Simulation summary

r2SCAN gives Sc<sub>3</sub>Ga<sub>3</sub>In<sub>2</sub>N<sub>8</sub> (Pm, No. 6) a crystal density of 5.255 g cm⁻³, an avg. NN distance r<sub>NN</sub> of 2.016 Å, a unit cell dimension a of 5.984 Å, a b-axis length of 3.408 Å, a cell length c of 10.62 Å and a conventional-cell β of 90.35 deg.
PBEsol predicts that cubic strontium zirconium oxide has a crystal density of 5.333 g cm⁻³, an avg. NN distance r<sub>NN</sub> of 2.238 Å, a unit cell dimension a of 4.134 Å and a d<sub>min</sub>(Zr–any atom) of 2.067 Å. Measurements on it find a density of 5.48 g/cm³ (cubic, theoretical (X-ray) density) and a = 4.154 Å (cubic perovskite, high-temperature phase, stable above 1360 K).
PBE gives In<sub>2</sub>RhLi (Fm-3m, No. 225) a crystal density of 8.142 g cm⁻³, an avg. NN distance r<sub>NN</sub> of 2.822 Å, a unit cell dimension a of 6.518 Å and a Rh-site bond length averaged over the 8 nearest neighbours of 2.822 Å.
LDA gives B20 cobalt monogermanide a crystal density of 9.429 g cm⁻³, an avg. NN distance r<sub>NN</sub> of 2.340 Å, a unit cell dimension a of 4.525 Å and a d<sub>min</sub>(Co–any atom) of 2.340 Å. Measurements on CoGe (P213) find a = 4.631 Å (cubic B20 (FeSi type), powder, earlier published value). Measurements on CoGe (Ni3Sn4 type, C2/m) find a density of 8.24 g/cm³ (pycnometric).
PBEsol gives Al<sub>2</sub>GaScN<sub>4</sub> (P3m1, No. 156) a crystal density of 4.021 g cm⁻³, an avg. NN distance r<sub>NN</sub> of 1.926 Å, a unit cell dimension a of 3.215 Å, a cell length c of 20.72 Å and a Sc-site bond length averaged over the 4 nearest neighbours of 2.035 Å.
PBE predicts that cesium lead trifluoride (Amm2, No. 38) has a crystal density of 5.688 g cm⁻³, an avg. NN distance r<sub>NN</sub> of 2.601 Å, a unit cell dimension a of 4.930 Å, a b-axis length of 9.699 Å, a cell length c of 9.699 Å and a d<sub>min</sub>(Pb–any atom) of 2.459 Å. Experiment gives CsPbF3 (Pm-3m) a density of 6 g/cm³.
PBEsol predicts that ZrHfGeO<sub>6</sub> (P3m1, No. 156) has a crystal density of 7.936 g cm⁻³, an avg. NN distance r<sub>NN</sub> of 2.100 Å, a unit cell dimension a of 3.515 Å, a cell length c of 8.572 Å and a Ge-site bond length averaged over the 8 nearest neighbours of 2.092 Å.
PBEsol predicts that NiPtRh<sub>2</sub> (P3m1, No. 156) has a crystal density of 14.34 g cm⁻³, an avg. NN distance r<sub>NN</sub> of 2.585 Å, a unit cell dimension a of 2.679 Å, a cell length c of 8.564 Å and a Rh-site bond length averaged over the 12 nearest neighbours of 2.665 Å.
PBE predicts that Cu2InScO4 (P-3m1) has a crystal density of 5.352 g cm⁻³, an avg. NN distance r<sub>NN</sub> of 1.922 Å, a unit cell dimension a of 3.299 Å, a cell length c of 11.55 Å and a Sc-site bond length averaged over the 6 nearest neighbours of 2.149 Å.
PBEsol gives Al<sub>5</sub>CoW<sub>2</sub> (P4/mmm, No. 123) a crystal density of 8.143 g cm⁻³, an avg. NN distance r<sub>NN</sub> of 2.644 Å, a unit cell dimension a of 3.740 Å, a cell length c of 8.187 Å and a Co-site bond length averaged over the 12 nearest neighbours of 2.683 Å.
PBEsol predicts that Li3WCl6 (Fm-3m) has a crystal density of 3.159 g cm⁻³, an avg. NN distance r<sub>NN</sub> of 2.577 Å, a unit cell dimension a of 9.574 Å and a Cl-site bond length averaged over the 2 nearest neighbours of 2.394 Å.
PBEsol gives YNi2Si2 (I4/mmm) a crystal density of 5.986 g cm⁻³, an avg. NN distance r<sub>NN</sub> of 2.429 Å, a unit cell dimension a of 3.929 Å, a cell length c of 9.434 Å and a Ni-site bond length averaged over the 4 nearest neighbours of 2.279 Å. Measurements on it find a = 3.963, c = 9.544 Å (powder X-ray diffraction).
PBE+D3(BJ) gives Sb<sub>2</sub>Sr<sub>2</sub>CdFe<sub>2</sub>O<sub>8</sub> (I4/mmm, No. 139) a crystal density of 6.154 g cm⁻³, an avg. NN distance r<sub>NN</sub> of 2.110 Å, a unit cell dimension a of 3.667 Å, a cell length c of 30.93 Å and a Cd-site bond length averaged over the 8 nearest neighbours of 2.455 Å.
PBEsol predicts that trirutile zinc tantalate has a crystal density of 8.434 g cm⁻³, an avg. NN distance r<sub>NN</sub> of 1.992 Å, a unit cell dimension a of 4.743 Å, a cell length c of 9.159 Å and a Zn-site bond length averaged over the 6 nearest neighbours of 2.108 Å.
r2SCAN gives InLi (Pm-3m, No. 221) a crystal density of 5.342 g cm⁻³, an avg. NN distance r<sub>NN</sub> of 2.908 Å, a unit cell dimension a of 3.357 Å and a d<sub>min</sub>(In–any atom) of 2.908 Å. As measured, InLi (Fd-3m) has a density of 5.158 g/cm³ (single crystal, 293 K).
LDA gives Hf<sub>2</sub>CaSrO<sub>6</sub> (Imm2, No. 44) a crystal density of 7.578 g cm⁻³, an avg. NN distance r<sub>NN</sub> of 2.113 Å, a unit cell dimension a of 5.677 Å, a b-axis length of 7.925 Å, a cell length c of 5.656 Å and a Hf-site bond length averaged over the 6 nearest neighbours of 2.054 Å.
PBEsol gives RuLuB (P-62m, No. 189) a crystal density of 11.60 g cm⁻³, an avg. NN distance r<sub>NN</sub> of 2.454 Å, a unit cell dimension a of 6.556 Å, a cell length c of 3.309 Å and a Lu-site bond length averaged over the 11 nearest neighbours of 2.727 Å.
PBEsol predicts that SnCN2H5Br3 (Amm2) has a crystal density of 3.207 g cm⁻³, an avg. NN distance r<sub>NN</sub> of 1.614 Å, a unit cell dimension a of 6.109 Å, a b-axis length of 8.350 Å, a cell length c of 8.193 Å and a mean first-shell distance at the Br site of 2.912 Å.
PBE gives hafnium disilicide (P6<sub>4</sub>22, No. 181) a crystal density of 8.001 g cm⁻³, an avg. NN distance r<sub>NN</sub> of 2.682 Å, a unit cell dimension a of 4.958 Å, a cell length c of 6.862 Å and a Hf-site bond length averaged over the 10 nearest neighbours of 2.804 Å. As measured, HfSi2 (Cmcm) has a density of 7.98 g/cm³.
PBEsol gives InSc<sub>2</sub>Y<sub>2</sub>N<sub>5</sub> (Cm, No. 8) a crystal density of 5.899 g cm⁻³ and an avg. NN distance r<sub>NN</sub> of 2.276 Å.
PBEsol predicts that Pb<sub>4</sub>Te<sub>2</sub>SeS (Cm, No. 8) has a crystal density of 8.442 g cm⁻³, an avg. NN distance r<sub>NN</sub> of 2.967 Å, a unit cell dimension a of 10.96 Å, a b-axis length of 7.606 Å, a cell length c of 7.799 Å and a conventional-cell β of 133.7 deg.
PBEsol predicts that lanthanum scandium oxide (P3m1, No. 156) has a crystal density of 5.681 g cm⁻³, an avg. NN distance r<sub>NN</sub> of 2.180 Å, a unit cell dimension a of 3.679 Å, a cell length c of 5.780 Å and a La-site bond length averaged over the 7 nearest neighbours of 2.446 Å. Experiment gives LaScO3 (perovskite, Pnma) a density of 5.786 g/cm³ (from unit-cell volume).
PBEsol gives Co<sub>3</sub>IrSi<sub>4</sub> (Pm, No. 6) a crystal density of 8.339 g cm⁻³, an avg. NN distance r<sub>NN</sub> of 2.283 Å, a unit cell dimension a of 5.354 Å, a b-axis length of 2.954 Å, a cell length c of 6.060 Å and a conventional-cell β of 90.57 deg.
PBE gives TiGeO<sub>4</sub> (Pmn2<sub>1</sub>, No. 31) a crystal density of 4.990 g cm⁻³, an avg. NN distance r<sub>NN</sub> of 1.921 Å, a unit cell dimension a of 2.935 Å, a b-axis length of 9.150 Å, a cell length c of 4.572 Å and a Ti-site bond length averaged over the 6 nearest neighbours of 1.971 Å.